Computed values

Ba4HgCdSn2 (R-3m) by r²SCAN -> volume 37.8 Å³ per atom
Ca$_{2}$FeNbO$_{6}$ (P4/mmm) by SevenNet-l3i5 (machine-learned potential) -> volume 12.7 Å³ per atom
SrTiB$_{4}$C$_{4}$ (P4/m) by PET-OMAD-S (machine-learned potential) -> volume 9.6 Å³ per atom
Nb$_{3}$Ni$_{20}$B$_{6}$ (Fm-3m) by GGA-PBE -> volume 10.2 Å³ per atom
Au$_{3}$Al$_{2}$GaTe$_{6}$ (Cm) by GGA-PBEsol -> volume 30.2 Å³ per atom
body-centered cubic Na by MS2 -> volume 38.4 Å³ per atom [experiment: volume = 37.71 Å³/atom (5 K, diffraction)]
Si$_{6}$C$_{5}$Ge (Cm), +1% (001) biaxial strain by PET-OMAD-S (machine-learned potential) -> volume 11.9 Å³ per atom
Cd$_{2}$HgTe$_{3}$ (I-4m2), -0.8% (001) biaxial strain by r²SCAN -> volume 35.2 Å³ per atom
MnFePtNi (Pmmm), -1% (100) biaxial strain by GGA-PBEsol (remark: not the ground state) -> volume 12.0 Å³ per atom
MgZn$_{3}$O$_{4}$ (Pmm2) by rigid-ion Morse (force field) -> volume 11.8 Å³ per atom
In$_{2}$Al$_{4}$N$_{5}$P (P3m1) by rev-vdW-DF2 -> volume 13.7 Å³ per atom
Y2Ni8GaAl (Cmmm), +1% biaxial strain in the (010) plane by PET-OMat-S (machine-learned potential) -> volume 14.2 Å³ per atom
Nb$_{2}$S$_{5}$ (I4/mmm) by GGA-PBE -> volume 34.7 Å³ per atom
LaBa3Ru2O9 (P63/mmc) by MACE-MPA-0 (machine-learned potential) -> volume 15.8 Å³ per atom
HfVB$_{2}$ (Pmn2$_{1}$) by PET-OMAD-S (machine-learned potential) -> volume 10.8 Å³ per atom
Na$_{2}$TaNbO$_{6}$ (P4/m), +1% (001) biaxial strain by GGA-PBE -> volume 12.5 Å³ per atom
AgCu$_{5}$Al$_{6}$ (Pmmm) by r²SCAN -> volume 13.7 Å³ per atom
TaNbC2 (P-6) by GGA-PBEsol -> volume 11.9 Å³ per atom
InGa$_{3}$Te$_{2}$Se$_{2}$ (P3m1), ε_[0001] = -1%, uniaxial by PBE+D3(BJ) -> volume 28.1 Å³ per atom
LuScAl4O8 (C2/m) by PET-OMat-S (machine-learned potential) -> volume 11.2 Å³ per atom
rock-salt GeS (Fm-3m), under 2.5 GPa pressure by MS2 -> volume 18.8 Å³ per atom [experiment: GeS (Pnma) at ambient pressure: volume = 20.48 Å³/atom (diffraction)]
In3GaP4 (P3m1) by GGA-PBEsol -> volume 24.0 Å³ per atom
SnSi$_{3}$CGe$_{3}$ (Cm), ε_[010] = +1.5%, uniaxial by GGA-PBE -> volume 20.3 Å³ per atom
AlF3 (Pm-3m), -2% biaxial strain in the (001) plane by PET-MAD-S 1.6 (machine-learned potential) -> volume 11.2 Å³ per atom [experiment: unstrained AlF3 (R-3c): volume = 10.92 Å³/atom (diffraction)]